Computed values

According to PBE+U, RbNa2CrO3 (Pnma) has a lattice constant a of 6.759 Å, a unit-cell parameter b of 6.531 Å and a unit-cell parameter c of 10.28 Å.
At the rVV10 level, WCr3O12 (Pm) ((001) biaxial strain, ε = +3%) shows a lattice constant a of 4.237 Å, a unit-cell parameter b of 3.629 Å, a unit-cell parameter c of 12.89 Å, a density ρ of 4.453 g cm⁻³, an average nearest-neighbor distance of 1.697 Å and a shortest W nearest-neighbour distance of 1.720 Å.
At the DFT-PBEsol level, FeCoPdNi (Pmmm) shows a lattice constant a of 3.570 Å, a unit-cell parameter b of 3.590 Å, a unit-cell parameter c of 3.699 Å, a density ρ of 9.805 g cm⁻³ and an average nearest-neighbor distance of 2.531 Å.
According to DFT-PBE, Pb2TiRuO6 (Pmm2) has a lattice constant a of 3.955 Å, a unit-cell parameter b of 8.020 Å, a unit-cell parameter c of 3.992 Å, a density ρ of 8.647 g cm⁻³, an average nearest-neighbor distance of 2.067 Å and a shortest Pb nearest-neighbour distance of 2.568 Å.
At the DFT (r2SCAN) level, Na2Cu4S3 (C2/m) ((010) biaxial strain, ε = +2.4%) shows a lattice constant a of 16.36 Å, a unit-cell parameter b of 3.746 Å, a unit-cell parameter c of 10.44 Å, a density ρ of 4.324 g cm⁻³, an average nearest-neighbor distance of 2.426 Å and a shortest Cu nearest-neighbour distance of 2.259 Å. When Na2Cu4S3 (C2/m) is measured, a = 15.63, b = 3.86, c = 10.33 Å (diffraction, on the paper's own axes). When unstrained Na2Cu4S3 (Ag4K2S3 type, C2/m) is measured, the density is 4.45 g/cm³ (single crystal, directly measured density).
According to DFT-PBEsol, InAlSn2O6 (R3) (+1% biaxial strain in the (0001) plane) has a lattice constant a of 5.496 Å, a unit-cell parameter c of 14.27 Å, a density ρ of 6.341 g cm⁻³, an average nearest-neighbor distance of 2.018 Å, a shortest Sn nearest-neighbour distance of 2.071 Å and a first-shell Sn bond distance (max.) of 2.265 Å.
At the rev-vdW-DF2 level, InB7N8 (Amm2) shows a lattice constant a of 2.596 Å, a unit-cell parameter b of 12.82 Å, a unit-cell parameter c of 9.373 Å, a density ρ of 3.222 g cm⁻³, an average nearest-neighbor distance of 1.482 Å and a shortest N nearest-neighbour distance of 1.349 Å.
At the DFT-PBEsol level, Ba2SrSi6 (P-3m1) shows a lattice constant a of 4.021 Å, a unit-cell parameter c of 15.43 Å, a density ρ of 4.080 g cm⁻³ and an average nearest-neighbor distance of 2.683 Å.
At the DFT-PBEsol level, CdSb-type ZnSb shows a lattice constant a of 6.151 Å, a unit-cell parameter b of 7.683 Å, a unit-cell parameter c of 8.058 Å, a density ρ of 6.528 g cm⁻³, an average nearest-neighbor distance of 2.638 Å and a shortest Sb nearest-neighbour distance of 2.638 Å. Experimentally, ZnSb (Pbca) has a = 6.218, b = 7.741, c = 8.115 Å (diffraction, on the paper's own axes) and a density of 6.38 g/cm³.
According to DFT-PBEsol, Ga3AlN4 (P3m1) (-0.8% uniaxial strain along [0001]) has a lattice constant a of 3.169 Å, a unit-cell parameter c of 10.20 Å, a density ρ of 5.471 g cm⁻³, an average nearest-neighbor distance of 1.922 Å, a shortest Ga nearest-neighbour distance of 1.935 Å and a first-shell Ga bond distance (max.) of 1.952 Å.
According to DFT-PBEsol, K2TaBiO6 (P4/mmm) (at 4 gigapascals) has a lattice constant a of 4.049 Å, a unit-cell parameter c of 8.102 Å, a density ρ of 7.052 g cm⁻³ and an average nearest-neighbor distance of 2.163 Å.
According to DFT-PBEsol, BaMnSb2 (I4/mmm) has a lattice constant a of 4.387 Å, a unit-cell parameter c of 23.91 Å, a density ρ of 6.290 g cm⁻³, an average nearest-neighbor distance of 2.998 Å, a shortest Sb nearest-neighbour distance of 2.684 Å and a first-shell Sb bond distance (max.) of 3.102 Å. Experimentally, it has a = 4.53, c = 24.34 Å (D023).
According to DFT-PBEsol, TaSbV2O10 (P4) ((001) biaxial strain, ε = +1.6%) has a lattice constant a of 6.841 Å, a unit-cell parameter c of 3.906 Å, a density ρ of 5.130 g cm⁻³, an average nearest-neighbor distance of 1.767 Å, a shortest O nearest-neighbour distance of 1.711 Å and a first-shell O bond distance (max.) of 2.053 Å.
According to rev-vdW-DF2, GeBi4Te7 (P-3m1) (at 3 gigapascals) has a lattice constant a of 4.303 Å, a unit-cell parameter c of 23.32 Å, a density ρ of 8.000 g cm⁻³, an average nearest-neighbor distance of 3.041 Å, a shortest Ge nearest-neighbour distance of 2.963 Å and a first-shell Ge bond distance (max.) of 2.963 Å. In the lab, GeBi4Te7 (hexagonal, P-3m1) at ambient pressure shows a = 4.352, c = 23.925 Å. In the lab, GeBi4Te7 (trigonal, P-3m1) at ambient pressure shows a density of 7.638 g/cm³ (calculated from lattice parameters).
At the DFT-PBEsol level, Fe5Co3Pt2 (P4/mmm) shows a lattice constant a of 2.730 Å, a unit-cell parameter c of 16.04 Å, a density ρ of 11.75 g cm⁻³, an average nearest-neighbor distance of 2.484 Å, a shortest Fe nearest-neighbour distance of 2.390 Å and a first-shell Fe bond distance (max.) of 2.922 Å.
According to DFT (r2SCAN), Ru3IrO8 (Cmmm) has a lattice constant a of 6.343 Å, a unit-cell parameter b of 6.347 Å, a unit-cell parameter c of 6.264 Å, a density ρ of 8.210 g cm⁻³, an average nearest-neighbor distance of 1.944 Å and a shortest O nearest-neighbour distance of 1.938 Å.